formula; symmetry; system; experimental value; theory; remark; result
GaSbSe₂Te; R3m, no. 160; nanosheet, N = 2 layers; -; PBE+D4; -; cleavage energy 0.49 J/m²
δ-GaSe; P63mc; sheet, 3 layers; GaSe (phase not stated): electron affinity 3.35 eV; HSE06@PBE; -; electron affinity 3.74 eV
B20 manganese monosilicide (001) surface; -; t_film = 4.5 Å; -; BLYP; -; "density of states within about 0.2 eV of the Fermi level 0.641 states/eV per atom; spin polarisation near the Fermi level -25.48 %; largest spin moment on one atom 2.880 μB"
CdHf (110) surface; P4/nmm, no. 129; t_film = 8.6 Å; -; r2SCAN+D3(BJ); -; surface energy 1.80 J/m²
O₄TiV (100) surface; I4̄m2, no. 119; t_film = 7.5 Å; -; DFT (PBE); -; surface energy 0.42 J/m²
CoNiSi (110) surface; F4̄3m, no. 216; t_film = 5.7 Å; -; DFT (PBE); -; "mean distance to the nearest neighbour 2.288 Å; distance between the film's outermost nuclei 3.996 Å; shortest distance between two atoms 2.246 Å"
Al₈Cu₄IrNi₂Ru; Immm, no. 71; -; -; SevenNet-0 (machine-learned potential); -; "highest zone-centre vibration of the computed cell 355.9 cm⁻¹; energy of mixing from RuNiCu2Al4 and IrNiCu2Al4 in the Cmmm structure -3.572 meV/atom"
HfNiSi; F-43m; (110) surface, 4.0 Å film; -; rev-vdW-DF2; -; ionization potential 4.14 eV
rocksalt tin antimonide (001) surface; Fm3̄m, no. 225; t_film = 6.2 Å; -; DFT (PBE); -; surface energy 0.14 J/m²
AlAs₂In₂Sb (010) surface; Imm2, no. 44; t_film = 4.3 Å; -; DFT-LDA; -; ionization potential 4.97 eV
C₄NbTa₃; P6̄m2, no. 187; V_Ta (q = 0) (site 2 of 2), pure-element reservoirs, 32-atom supercell; -; DFT-LDA; doubtful: it includes the strain energy of another functional's geometry; formation energy 4.90 eV
lead zirconate; P4mm, no. 99; -; PbZrO3 (Pbam): electronic permittivity 4.8, refractive index 2.18 (at 589 nm, middle principal value); DFT (PBEsol); -; "mean electronic relative permittivity 6.140; long-wavelength refractive index (mean over directions) 2.478; birefringence (extraordinary less ordinary index) -0.075"
BiSbSeTe₂; Cm, no. 8; As_Te (site 1 of 4), 1/12 substitution; -; DFT-LDA; -; substitution energy 0.70 eV
Hf₂N₈Si₃Zr; P1, no. 1; V_N (q = 0) (site 8 of 8), simulation box of 28 atoms; -; HSE06 hybrid DFT; -; "calculated widest gap near the Fermi level 1.293 eV; calculated gap between filled and empty levels 0.718 eV; net spin moment of the cell 1 μB; largest spin moment on one atom 0.103 μB"
Hf₄S₅Se₃; -; nanosheet; -; PET-OMAD-S (machine-learned potential); doubtful: the cell and its end members may not have kept one structure; energy of mixing from HfSe2 and HfS2 as such sheets -0.641 meV/atom
rocksalt yttrium bismuthide (110) surface; -; t_film = 13.2 Å; -; DFT-LDA; -; density of states within about 0.2 eV of the Fermi level 0.275 states/eV per atom
Al₂CS; R3m, no. 160; V_Al (q = 0) (3-fold site), biaxial ε∥ = -2%, (0001) plane in the ordered lattice's basis, cell size 28 atoms, μi at pure-element values; -; PET-OMat-S+D3(BJ) (machine-learned potential); -; formation energy 6.15 eV
tetragonal thallium indium diselenide; I4/mcm, no. 140; -; volume 27.90 Å³/atom (diffraction); PET-OMAD-S (machine-learned potential); -; volume 27.1 Å³ per atom
Li3N; P6/mmm; neutral N vacancy, 32-atom cell; -; DFT (PBEsol); doubtful; "net spin moment of the cell 0.265 μB; largest spin moment on one atom 0.011 μB"
MgO; Fm-3m; (110) surface, 6.0 Å film; MgO (Fm-3m): electron affinity 1 eV; revTPSS; -; electron affinity 2.58 eV
GePdPtSi; Pmn2₁, no. 31; -; -; DFT (PBEsol); -; "lattice constant a 3.563 Å; lattice constant b 5.700 Å; lattice constant c 6.047 Å; density 10.88 g/cm³; mean distance to the nearest neighbour 2.448 Å; shortest distance between two atoms 2.417 Å"
Li₃Zn; Fm3̄m, no. 225; Sn_Zn, 1/8 substitution; -; PBE+D3(BJ); -; density of states within about 0.4 eV of the Fermi level 0.406 states/eV per atom
La2Sb; I4/mmm; (100) surface, 7.0 Å film; -; DFT (PBEsol); doubtful: it includes the strain energy of another functional's geometry; surface energy 1.03 J/m²
Mg7ZnO8; P2/m; As substituting for O (site 4 of 4), 1 in 16; -; r2SCAN+D3(BJ); doubtful: it includes the strain energy of another functional's geometry; substitution energy 11.15 eV